Calculated properties

Formula; Space group; System; Functional; Remark; Result; observed
BPSe4(100) surface; #82; 5.6 Å film; DFT-PBEsol; -; specific surface energy 0.26 J/m2; -
cubic Laves phase NbCo2; -; Lu_Nb defect, 1 in 8; DFT-r2SCAN; doubtful: the cells may be in different spin or electronic states, so their differences needn't come from the stated change; energy of substitution -2.20 eV; -
LaScZnIn; #131; -; DFT-PBEsol; -; formation energy per atom -0.28 eV/atom; -
Al2S3; #36; -; HSE06+D3(BJ); -; average volume per atom 18.7 A^3/atom; -
Co3PtPd2; -; (100) thin film, about 11 Å thick (on the ordered crystal's own axes); DFT-HSE06; -; "N(E) within ~0.2 eV of EF 0.371 states/eV per atom; spin polarisation of the electronic states near the Fermi level -34.73 %; highest spin moment of any atom 2.328 Bohr magnetons"; -
HfTiS2Se2; C2/m; neutral Ti-on-Hf antisite, 36-atom cell; r2SCAN+D3(BJ); -; "mean radial shift ⟨Δr⟩ of the defect's first neighbours (negative if inward) -0.083 Å; largest displacement of a host atom 0.088 Å"; -
AuAg3In; #160; Zn_In defect, 1 in 7; MACE-MPA-0 (machine-learned potential); -; energy of substitution -0.30 eV; -
Na2Li2IrO4; #12; -; DFT-PBEsol; without LO-TO splitting; highest-frequency Γ mode without LO–TO splitting 589 1/cm; -
InP(100) surface; #136; 10.8 Å film; r2SCAN+D3(BJ)-ATM; -; specific surface energy 0.56 J/m2; InP (F-43m): surface energy 0.86 J/m² (single crystal, (110) face, indentation bend fracture)
In2AlBSb4; P1; -; DFT-r2SCAN; -; N(E) within ~0.4 eV of EF 0.073 states/eV per atom; -
CuHgF5; #2; Al_Hg defect, 1 in 4; DFT-PBEsol; -; "net spin magnetization integrated over the cell 1 Bohr magnetons; highest spin moment of any atom 0.949 Bohr magnetons"; -
Nb3Pd2; I4/mmm; neutral Pd vacancy, 25-atom cell; DFT-HSE06; -; N(E) within ~0.4 eV of EF 0.644 states/eV per atom; -
CdZn4S2Te3; Cm; -; Stillinger-Weber (force field); -; "shear modulus (VRH average) 29.90 GPa; E_Hill 79.03 GPa; νH 0.322; longitudinal wave velocity of the polycrystalline aggregate 4.637 km s⁻¹; S-wave velocity of the polycrystalline material 2.378 km s⁻¹; θD from the mean sound velocity 268.4 K"; -
γ-CuTi-type TiAg; -; Ni_Ag defect, 25% Ni; TASK; -; N(E) within ~0.4 eV of EF 0.521 states/eV per atom; -
LaYCo2; #5; Ir_Co defect (site 1 of 2), 1 in 14; vdW-DF-cx; doubtful: it includes the strain energy of another functional's geometry; energy of substitution -1.28 eV; -
Na2LiAu3; #194; K_Na defect, 1 in 12; DFT-PBEsol; -; N(E) within ~0.4 eV of EF 0.252 states/eV per atom; -
PbGeI4; C2/m; sheet, 4 layers; DFT-HSE06; -; ionization potential (IP) 6.49 eV; -
ZrNi2Si; -; (10-10) thin film, about 10 Å thick (on the ordered crystal's own axes), with Pt for the outermost Ni; DFT-HSE06; -; computed bandgap 0.00 eV; -
Rh2ZnGe(110) surface; #225; 6.3 Å film; PET-MAD-S 1.6 (machine-learned potential); -; specific surface energy 1.44 J/m2; -
Mg3HfZr12; P4/mmm; neutral Zr vacancy (site 2 of 5), 32-atom cell; DFT-r2SCAN; -; N(E) within ~0.4 eV of EF 1.067 states/eV per atom; -
CuMoO4-III; #2; -; DFT-PBEsol; not the ground state; average volume per atom 11.0 A^3/atom; volume 11.13 Å³/atom (diffraction)
Ge3SiC; #8; Al_Si defect (next to 1 C), 16.7% Al; DFT-r2SCAN; -; N(E) within ~0.4 eV of EF 0.074 states/eV per atom; -
Pt8Pd; I4/mmm; (110) surface, 17.6 Å film; DFT-HSE06; doubtful: it includes the strain energy of another functional's geometry; specific surface energy 1.99 J/m2; -
Sn3SeTe2; #164; Cl_Se defect, 1 in 4; DFT-PBEsol; doubtful; "net spin magnetization integrated over the cell 0.377 Bohr magnetons; highest spin moment of any atom 0.016 Bohr magnetons"; -